FeCoRuGe (F-43m): theory against experiment

Net moment: experiment: 1.25 μB (saturation moment per atom, 5 K, isothermal magnetisation) | calculated: DFT-PBE 1.195 μB/atom; DFT-r2SCAN 1.25 μB/atom